| compound | symmetry | case | theory | remark | result | expt. |
|---|---|---|---|---|---|---|
| Hf2S | P63/mmc | - | PET-OMAD-S (machine-learned potential) | - | bulk modulus B 124 GPa | - |
| AlIn2GaO4F4 | Cm | - | r2SCAN | doubtful | harmonic average of the effective mass of holes over crystal directions 5.287 mₑ | - |
| AlB3As4 | R3m | pressure: 8 GPa | GFN1-xTB (tight binding) | - | theoretical band gap 0.0 eV | - |
| InAl2NAs2 | Cm | at 8 GPa | PBEsol | - | wavenumber of the lowest-lying optical phonon at the Brillouin zone centre (negative if imaginary) 49.34 cm⁻¹ | - |
| MgInAlSe2S2 | C2 | - | HSE06 | doubtful: it includes the strain energy of another functional's geometry | mixing enthalpy with respect to I-4 MgInAlSe4 and I-4 MgInAlS4 2.875 meV atom⁻¹ | - |
| GaAl3PAs3 | Cm | -1.5% equibiaxial strain in (010) | r2SCAN | - | wavenumber of the lowest-lying optical phonon at the Brillouin zone centre (negative if imaginary) 73.09 cm⁻¹; mean clamped-ion dielectric constant 8.562; static refractive index n(0) averaged over directions 2.926 | - |
| PbTa2O6 | P4/mmm | - | HSE06 | - | theoretical band gap 3.3 eV | - |
| Sn4MgS5 | R-3m | keeping the Pb4MgS5 lattice | HSE06 | doubtful | theoretical band gap 0.2 eV | - |
| Pb3SnS2Se2 | Cmmm | pressure: 4 GPa | optPBE-vdW | - | atomic volume 27 Å³/atom | - |
| PdNiGa2 | P4/mmm | - | LDA | doubtful: it includes the strain energy of another functional's geometry | ΔEf -0.5 eV/atom | - |
| LiCu2VSe4 | P-42m | - | BLYP | - | atomic volume 27 Å³/atom | - |
| Ag2CaSiTe4 | I-42m | - | r2SCAN | - | wavenumber of the lowest-lying optical phonon at the Brillouin zone centre (negative if imaginary) 14.30 cm⁻¹ | - |
| RbHS | Cmcm | at 3 GPa, starting from the Cmcm structure | r2SCAN | - | atomic volume 22 Å³/atom | - |
| CuPd | P3m1 | - | HSEsol+SOC | - | near-Fermi-level density of states (DOS, window half-width ≈ 0.2 eV) 0.400 states/eV per atom; avg. Fermi velocity vF 7.269 10⁵ m/s | - |
| Ca2FeO2F2 | I4/mmm | - | HSE06 | - | Voigt–Reuss–Hill shear modulus 52.07 GPa; Young's modulus (Voigt–Reuss–Hill average) 134.2 GPa; elastic stiffness coefficient c11 221.2 GPa; elastic stiffness coefficient c12 130.4 GPa; elastic stiffness coefficient c13 34.88 GPa; elastic stiffness coefficient c33 158.9 GPa | - |
| Na2LaSbTe4 | P2/m | - | r²SCAN+D3(BJ)-ATM | - | mean clamped-ion dielectric constant 9.310; static refractive index n(0) averaged over directions 3.051 | - |
| V5Mo | C2/m | - | HSE06 | doubtful: it relaxed to a cell whose proportions differ from the given one's by over 8% | wavenumber of the lowest-lying optical phonon at the Brillouin zone centre (negative if imaginary) 184.9 cm⁻¹ | - |
| CuInAl3GaO8 | R3m | - | r2SCAN | without LO-TO splitting | ω_max(Γ) 781 cm⁻¹ | - |
| L12 AuAg3 | Pm-3m | - | PBEsol | - | wavenumber of the lowest-lying optical phonon at the Brillouin zone centre (negative if imaginary) 103.9 cm⁻¹ | - |
| KLiSe | P-6m2 | - | r2SCAN | - | atomic volume 26 Å³/atom | KLiSe (P4/nmm): volume 24.62 Å³/atom (diffraction) |
| SnPbCl4 | P-1 | - | r2SCAN | - | atomic volume 30 Å³/atom | - |
| Nb3Zn | Pm-3n | - | HSE06 | - | ΔEf 0.0 eV/atom | - |
| GaAl4As3N2 | R3m | - | optPBE-vdW | doubtful: it includes the strain energy of another functional's geometry | ΔEf -0.4 eV/atom | - |
| SrScZn2Ga2 | P-3m1 | - | r2SCAN | - | atomic volume 21 Å³/atom | - |